Formula & Symmetry & Case & Method & Remark & Result & experimental value \\
\hline
Cs3AuGe4 & Pmmn & +2.4% biaxial strain in the (001) plane & PBEsol & - & volume 36.6 Å³/atom & unstrained Cs3AuGe4 (Pmmn): volume 35.69 Å³/atom (diffraction) \\
InAl2GaN3As & Pm & - & r2SCAN & - & formation energy -0.69 eV/atom & - \\
CH7Ga3O & P-1 & -3.6% biaxial strain in the (010) plane & LDA & - & calculated band gap 2.47 eV & - \\
AgGaSO & P1 & P1 order with 60% unlike pairs & evGW@r²SCAN & doubtful: a label or description may not fit the structure that was computed & median energy of the optical transitions 7.816 eV & - \\
BaTa2S6 & C2/m & - & HSE06 & - & shortest distance from Ta to its first shell of neighbours 2.255 Å; longest distance from Ta to its first shell of neighbours 2.686 Å & - \\
intermetallic TiCo$_{4}$Ir & F$\bar{4}$3m & - & r2SCAN & doubtful & density 10.87 g/cm³; mean distance to the nearest neighbour 2.476 Å; lattice constant a 6.624 Å; mean distance from the Ir site to its 16 nearest neighbours 2.777 Å & - \\
aluminum selenide (AlSe) & - & sheet, +2% equibiaxial in-plane strain & r2SCAN & without LO-TO splitting & highest zone-center phonon 452 cm-1 & - \\
VHfTaTe6 & R3 & - & rev-vdW-DF2 & - & magnetic moment 0.19 μB/atom & - \\